Simulation summary

Q: What does MS-PBEl give for AuBPAs (space group Pmm2)?
A: The average volume per atom is 16.3 Å^3/atom.

Q: What does DFT (LDA) give for BaCrF6 (space group R-3m) (at 12 GPa)?
A: The average volume per atom is 11.5 Å^3/atom.
In the lab, BaCrF6 (R-3m) at ambient pressure shows a volume of 13.83 Å³/atom (diffraction).

Task: estimate the PET-MAD-S 1.6 (machine-learned potential) result for molybdenum mononitride (MoN) (space group P6_3/mmc) (+1.5% [0001] uniaxial strain).
Answer: average volume per atom 10.1 Å^3/atom
In the lab, unstrained MoN (P63mc) shows a volume of 10.01 Å³/atom (diffraction).

Task: estimate the vdW-DF-cx result for MgHgSn2P4 (space group I-4) (-0.8% [001] uniaxial strain).
Answer: average volume per atom 25.4 Å^3/atom

Q: What does DFT (LDA) give for CdZn2SSe2 (space group Cm)?
A: The average volume per atom is 22.4 Å^3/atom.

Task: estimate the DFT-HSE06 result for BaMg4Ga2Sn (space group P4/mmm).
Answer: average volume per atom 26.0 Å^3/atom

Task: estimate the DFT (LDA) result for AgBiO3 (space group C2/m).
Answer: average volume per atom 14.4 Å^3/atom
When AgBiO3 (R-3) is measured, the volume is 14.81 Å³/atom (diffraction).

Task: estimate the DFT (LDA) result for Mn2SnS4 (space group Cmmm).
Answer: average volume per atom 18.1 Å^3/atom

Q: What does DFT-PBEsol give for Rb3GaF6 (space group P-1)?
A: The average volume per atom is 18.1 Å^3/atom.

Task: estimate the PET-OMat-S (machine-learned potential) result for Sn2Pb5Si (space group R3m).
Answer: average volume per atom 38.6 Å^3/atom

Q: What does DFT-PBEsol give for Sr3PbS4 (space group Pmmm)?
A: The average volume per atom is 26.4 Å^3/atom.

Q: What does AM05 give for calcium dioxide (CaO2) (space group Cmcm) (+3% (001) biaxial strain)?
A: The average volume per atom is 14.8 Å^3/atom.

Q: What does r2SCAN-L give for B2 NiMn (space group Pm-3m)?
A: The average volume per atom is 12.4 Å^3/atom.
Experimentally, NiMn (Pm-3m) has a volume of 13.23 Å³/atom (diffraction).

Q: What does PET-OMAD-S (machine-learned potential) give for MgCdSSe (space group P3m1) (at 1.5 GPa)?
A: The average volume per atom is 24.7 Å^3/atom.

Task: estimate the DFT (LDA) result for ordered GeTe0.5Se0.5 (space group Pm).
Answer: average volume per atom 23.7 Å^3/atom

Q: What does PET-OMAD-S (machine-learned potential) give for ScZrN2 (space group P4/mmm) (-1% [110] uniaxial strain)?
A: The average volume per atom is 11.3 Å^3/atom.